Simulation summary

Within PET-OMat-S (machine-learned potential), ordered NaTa0.5Nb0.5O3 in No. 146 (+1.5% (0001) biaxial strain, out-of-plane dimension fixed) (remark: without LO-TO splitting) is found to have a highest phonon wavenumber at q = 0 (without LO–TO splitting) of 747 cm^-1.

TiSi3O8 in No. 12 (with the lattice vectors of TiGe3O8) was studied in GGA-PBE (remark: without LO-TO splitting), where its highest phonon wavenumber at q = 0 (without LO–TO splitting) equals 721 cm^-1.

Within SevenNet-0 (machine-learned potential), Zr2WHfSi4 in Pm (remark: without LO-TO splitting) is found to have a highest phonon wavenumber at q = 0 (without LO–TO splitting) of 392 cm^-1.

ordered In0.5Al0.5N in No. 156 (-1% strain applied along the [0001] axis) was studied in GGA-PBE (remark: without LO-TO splitting), where its highest phonon wavenumber at q = 0 (without LO–TO splitting) equals 700 cm^-1.

fluorite-type CoSi2 in No. 225 was studied in MACE-MPA-0 (machine-learned potential) (remark: without LO-TO splitting), where its highest phonon wavenumber at q = 0 (without LO–TO splitting) equals 316 cm^-1.

Ga4TeSe3 in P3m1 (+2.4% uniaxial strain along [11-20]) was studied in SevenNet-l3i5+D3(BJ) (machine-learned potential) (remark: without LO-TO splitting), where its highest phonon wavenumber at q = 0 (without LO–TO splitting) equals 271 cm^-1.

Within PET-MAD-S 1.6 (machine-learned potential), anti-CdCl2-type Cs2O ((0001) biaxial strain, ε = -2.25%) (remark: doubtful: it relaxed to a cell whose proportions differ from the given one's by over 8%; without LO-TO splitting) is found to have a highest phonon wavenumber at q = 0 (without LO–TO splitting) of 283 cm^-1.

As measured, unstrained ZrO2 (tetragonal, P42/nmc) has a highest zone-centre phonon of 648 cm⁻¹ (powder, Raman spectroscopy). Within GGA-PBE, t-ZrO2 (-0.5% strain applied along the [110] axis) (remark: without LO-TO splitting) is found to have a highest phonon wavenumber at q = 0 (without LO–TO splitting) of 623 cm^-1.